Simulation summary

cubic lithium zinc phosphide (F4̄3m), -1.5% uniaxial strain along [001]
functional: LDA
volume: 14.5 Å³ per atom
measured: unstrained LiZnP (F-43m): volume 16.08 Å³/atom (diffraction)

Cs2HgO2 (I4/mmm)
functional: PBE
volume: 30.2 Å³ per atom
measured: volume 27.46 Å³/atom (diffraction)

CsCl-type HfRu
functional: PBEsol
volume: 16.5 Å³ per atom
measured: volume 16.90 Å³/atom (diffraction)

half-Heusler magnesium silver antimonide, at 6 GPa
functional: LDA
volume: 20.4 Å³ per atom
measured: MgAgSb (I-4c2) at ambient pressure: volume 22.27 Å³/atom (diffraction)

aluminum arsenide
functional: r2SCAN
volume: 22.9 Å³ per atom
measured: volume 22.67 Å³/atom (diffraction)

cubic lead (Fm3̄m), at 4 GPa
functional: MEAM (force field)
volume: 28.1 Å³ per atom
measured: Pb (Fm-3m) at ambient pressure: volume 30.32 Å³/atom (diffraction)

orthorhombic magnesium selenide (Cmc2₁)
functional: PET-OMAD-S (machine-learned potential)
volume: 26.1 Å³ per atom

hexagonal Mo₂CGe (P6̄m2)
functional: r2SCAN
volume: 12.9 Å³ per atom

B2 ScAg (Pm-3m)
functional: r2SCAN
volume: 19.9 Å³ per atom
measured: volume 19.86 Å³/atom (diffraction)

hexagonal Na₂LiSb (P6₃mc)
functional: PET-OMAD-S (machine-learned potential)
volume: 25.8 Å³ per atom

α-zinc thioaluminate
functional: PET-OMAD-S (machine-learned potential)
volume: 17.7 Å³ per atom
measured: volume 17.88 Å³/atom (diffraction)

tetragonal Ta₂RuAg (I4/mmm)
functional: r2SCAN
volume: 16.3 Å³ per atom